Q: What does r²SCAN give for Ca2ZrO4 (space group C2/m, No. 12)?
A: The average volume per atom is 15.8 Å³ per atom.

Task: estimate the r²SCAN result for silver sulfite (Ag2SO3) (space group P21/c, No. 14).
Answer: average volume per atom 14.7 Å³ per atom
When Ag2SO3 (P21/c) is measured, the volume is 14.69 Å³/atom (diffraction).

Q: What does r²SCAN give for HfNi5 (space group F-43m)?
A: The average volume per atom is 12.1 Å³ per atom.

Q: What does r2SCAN+rVV10 give for Ag2CdSiTe3S (space group Cm, No. 8)?
A: The average volume per atom is 28.4 Å³ per atom.

Task: estimate the PBEsol result for Heusler LiAg2Sn.
Answer: average volume per atom 17.6 Å³ per atom
When it is measured, the volume is 17.90 Å³/atom (293 K, diffraction).

Q: What does r2SCANh give for Ca3Sn2O7 (space group Cmc21)?
A: The average volume per atom is 12.9 Å³ per atom.

Task: estimate the r²SCAN result for Co3Ge2Si (space group P1, No. 1).
Answer: average volume per atom 11.5 Å³ per atom

Q: What does r²SCAN give for Al3O3(PO4) (space group R3m, No. 160)?
A: The average volume per atom is 10.1 Å³ per atom.